N12 run on Ca2Co2BSi in C2/m finished: volume = 17 Å³/atom
LDA run on MoS3 in P63 finished: volume = 19 Å³/atom
SG4 run on BaIr3B2 in P6/mmm finished: volume = 14 Å³/atom
r²SCAN run on Li2S in Pnma, -0.5% biaxial strain in the (100) plane finished: volume = 14 Å³/atom; vs measured: unstrained Li2S (Fm-3m): volume = 15.62 Å³/atom (diffraction)
r²SCAN run on Be2CdSe3 in Cc finished: volume = 20 Å³/atom
GGA-PBEsol run on BaHOI in P63mc, at 1.5 GPa finished: volume = 24 Å³/atom
MS-B86bl run on TiPd7 in Fm-3m finished: volume = 15 Å³/atom
SevenNet-0+D3(BJ) (machine-learned potential) run on SrMg5P4 in P-3m1 finished: volume = 21 Å³/atom
GGA-PBEsol run on Sc3C2 in P-3m1 finished: volume = 16 Å³/atom
r²SCAN run on YFe2Ga2C in P4/mmm, +1.5% biaxial strain in the (001) plane finished: volume = 14 Å³/atom
GGA-PBEsol run on SrAuSi2P3 in P21/m finished: volume = 21 Å³/atom
PET-OMat-S (machine-learned potential) run on Li2Ba2ZrS5 in C2/m finished: volume = 24 Å³/atom